Task: estimate the LDA result for ordered SnS<sub>0.75</sub>Se<sub>0.25</sub> (space group Imm2).
Answer: atomic volume 23.2 Å^3/atom

Q: What does PBE+D3(BJ) give for BiInSTe<sub>2</sub> (space group R3m)?
A: The atomic volume is 28.7 Å^3/atom.

Q: What does PET-OMat-S (machine-learned potential) give for CoTe (cobalt(II) telluride) (space group P6<sub>3</sub>/mmc) (1 GPa)?
A: The atomic volume is 17.3 Å^3/atom.

Q: What does AM05 give for ordered Sc<sub>0.5</sub>In<sub>0.25</sub>Al<sub>0.25</sub>N (space group Cm)?
A: The atomic volume is 10.9 Å^3/atom.

Task: estimate the PBEsol result for MnNF (space group Pmn2<sub>1</sub>) (-2% [001] uniaxial strain).
Answer: atomic volume 10.4 Å^3/atom

As measured, unstrained Ta2O5 (Pmmm) has a volume of 12.73 Å³/atom (diffraction).
Task: estimate the LDA result for Ta<sub>2</sub>O<sub>5</sub> (tantala) (space group Pbam) ((010) in-plane biaxial strain of +1.2%).
Answer: atomic volume 16.9 Å^3/atom

Task: estimate the PBE result for In<sub>5</sub>AlSb<sub>6</sub> (space group P3m1).
Answer: atomic volume 35.4 Å^3/atom

Task: estimate the LDA result for Ga4Se3S (space group P3m1).
Answer: atomic volume 23.0 Å^3/atom

Task: estimate the PBEsol result for ordered PbGe<sub>0.5</sub>Sn<sub>0.5</sub> (space group P3m1).
Answer: atomic volume 33.4 Å^3/atom

Q: What does PBEsol give for PtGe3Se3Te (space group P4/mmm) (-2% uniaxial strain along [110])?
A: The atomic volume is 20.8 Å^3/atom.

Q: What does r²SCAN give for ordered Ta<sub>0.5</sub>Nb<sub>0.5</sub> (space group P4/nmm)?
A: The atomic volume is 18.1 Å^3/atom.

Task: estimate the PBEsol result for LiVF<sub>3</sub> (space group R-3).
Answer: atomic volume 10.1 Å^3/atom

Task: estimate the PBEsol result for ordered ZrGe<sub>0.75</sub>Sn<sub>0.25</sub> (space group P3m1).
Answer: atomic volume 21.3 Å^3/atom

When Au3Cu (Pm-3m) is measured, the volume is 15.58 Å³/atom (diffraction).
Q: What does r²SCAN give for L12-ordered Au<sub>3</sub>Cu?
A: The atomic volume is 16.2 Å^3/atom.

Q: What does PBEsol give for TiNbCSi (space group R3m)?
A: The atomic volume is 13.3 Å^3/atom.

Q: What does PBE+D3 give for Zn2SSe (space group P3m1) (at 1.5 GPa)?
A: The atomic volume is 20.6 Å^3/atom.